Calculated properties

With PBE, we obtain for Cu2CdHfO4 in C2/m, monoclinic ((001)-plane biaxial strain: +3%, cell clamped out of plane) a strain energy of 24.11 meV/atom and a mean in-plane stress (negative in compression) of 8.464 GPa.
With non-SCC DFTB (tight binding), we obtain for coesite (SiO2) (+0.75% isotropic strain within the (001) plane) a strain energy of 0.708 meV/atom and a mean in-plane stress (negative in compression) of 1.398 GPa.
With r2SCAN, we obtain for ordered PtGe0.375Si0.625 in Pm, monoclinic (under uniaxial strain of +1% in the [100] direction) a theoretical band-gap energy of 0.00 eV.
With PBEsol, we obtain for alpha-Si3N4 in P31c (-2.4% uniaxial strain along [11-20]) a theoretical band-gap energy of 4.60 eV. Measurements on unstrained Si3N4 (P31c) find an optical gap of 5.6 eV (powder, diffuse reflectance edge).
Calculations on NbNi3 in Pm-3m, cubic (external pressure of 7.5 GPa) with PBEsol yield a net magnetic moment μ of 0.08 μB/atom.
Calculations on Sr2HfRuO6 in I4/m, tetragonal with PBEsol yield a heat of formation of -2.64 eV/atom.
With LDA, we obtain for Lu2ScNb in Pmm2, orthorhombic a DOS within ~0.2 eV of EF of 1.168 states/eV per atom and a Fermi-surface average of vF of 2.394 10⁵ m/s.
With PBE, we obtain for Au4InSn in C2, monoclinic (remark: doubtful: it includes the strain energy of another functional's geometry) a heat of formation of -0.08 eV/atom.
Calculations on ordered Ga0.5Al0.5N in P3m1, trigonal (P3m1 ordering, 17% unlike pairs) with revPBE+D3(BJ) yield a theoretical band-gap energy of 2.73 eV.
Calculations on Hf2ZrCN2 in I4/mmm, tetragonal with PBE (remark: doubtful: it includes the strain energy of another functional's geometry) yield a heat of formation of -1.49 eV/atom.
With rigid-ion Morse (force field), we obtain for ZrGeSi2O8 in P3 (at 2 GPa) a volume of 19.7 Å³ per atom.
With AM05, we obtain for BaSnSbCl in Amm2, orthorhombic (lattice fixed to that of PbSnSbCl) a DOS within ~0.2 eV of EF of 0.273 states/eV per atom and a Fermi-surface average of vF of 7.166 10⁵ m/s.